First-principles data

Calculations on tetragonal SrZnTi2N4 (space group P4mm, no. 99) with GGA-PBEsol yield a lowest zone-centre optic mode frequency (negative when imaginary) of -224.7 cm⁻¹.

With r²SCAN, we obtain for monoclinic Cs2Cu2CrTe4 (space group C2/m, no. 12) a mass per unit volume of 5.771 g/cc, an average nearest-neighbour interatomic distance of 2.907 Å, a lattice parameter a of 15.81 Å, a b of 4.148 Å, a lattice parameter c of 8.833 Å and a conventional-cell β of 108.4 °.

Calculations on trigonal Ir7RhNi2 (space group P3m1, no. 156) (-1.5% uniaxial strain along [0001]) with HSE yield a computed band gap of 0.00 eV.

With PET-OMat-S (machine-learned potential), we obtain for tetragonal FeAu9Zn2 (space group P4/mmm, no. 123) a Hill shear modulus of 16.37 GPa, an aggregate Young's modulus Y (VRH) of 47.08 GPa, an elastic tensor component C11 of 138.3 GPa, an elastic tensor component C12 of 120.8 GPa, an elastic tensor component C13 of 119.2 GPa and an elastic tensor component C33 of 138.2 GPa.

Calculations on orthorhombic Ta2TiGe (space group Cmcm, no. 63) with r²SCAN yield a volume of 16.6 Å3/atom.

With HSE, we obtain for tetragonal P3Cl14Br (space group I4/m, no. 87) (-1% uniaxial strain along [110]) a lattice parameter a of 8.999 Å, a lattice parameter c of 12.64 Å, a mass per unit volume of 2.170 g/cc, an average nearest-neighbour interatomic distance of 2.110 Å, a minimum first-shell coordination distance d_min of P of 1.943 Å and a longest P bond length in the first coordination shell of 2.143 Å.

Calculations on monoclinic Li2Ga2Se3Te (space group C2, no. 5) with GGA-PBEsol yield a bulk modulus B_0 of 36 GPa.

Calculations on triclinic C18H10Cl2 (space group P-1, no. 2) (at 4 GPa) with LDA (remark: doubtful) yield a CBM effective mass of 4.17 m₀.

With GGA-PBEsol, we obtain for monoclinic Y2GdScS6 (space group C2/m, no. 12) an average distance from the Gd site to its 6 nearest neighbors of 2.704 Å.

With PBEsol+U, we obtain for tetragonal UPS (space group P4/nmm, no. 129) a density of states within about 0.2 eV of the Fermi energy of 0.374 states/eV per atom, a spin polarization near the Fermi level of 39.02 % and a max. atomic spin moment m_s of 2.132 Bohr magnetons. As measured, it has an ordered moment of 1.6 μB (ZrSiS type, for U).

Calculations on V2CS (space group P63/mmc) with PBEsol+DMFT yield a largest persistent d-electron local moment in the paramagnet of 0.251 Bohr magnetons, a largest instantaneous d-shell magnetic moment of 1.812 Bohr magnetons and a quasiparticle mass enhancement factor m*/m_b of 1.343.

Calculations on tetragonal MoTi4N5 (space group I4/mmm, no. 139) with GFN1-xTB (tight binding) yield a volume of 9.2 Å3/atom.

Calculations on tetragonal MgHgGe2P4 (space group I-4, no. 82) with GGA-PBEsol yield a θ_D from elastic constants of 320.5 K.

Calculations on tetragonal CdTe (space group P42/mnm, no. 136) with HSE yield a volume of 37.2 Å3/atom. In experiments on CdTe (F-43m), the volume is 34.01 Å³/atom (diffraction).

Calculations on Zn2InSb2 (space group I4/mmm) with HSE yield a density of states within about 0.2 eV of the Fermi energy of 0.287 states/eV per atom.

Calculations on rhombohedral AgLi2InF6 (space group R3, no. 146) with GW (G0W0@r2SCAN) yield a computed band gap of 5.43 eV.